compound & symmetry & case & functional & band gap in PBEsol [eV] & expt. \\
\hline
C16 NiZr2 & - & compare: mixture & DFT (PBEsol) & 0.00 & band gap 0 eV (a metal, no gap) \\
ScGe2 & Cmcm & compare: mixture & DFT (PBEsol) & 0.00 & band gap 0 eV (a metal, no gap) \\
Ta4BTe8 & Pbam & compare: elements & DFT (PBEsol) & 0.00 & - \\
MoSc2 & P4/nmm & compare: elements & DFT (PBEsol) & 0.00 & - \\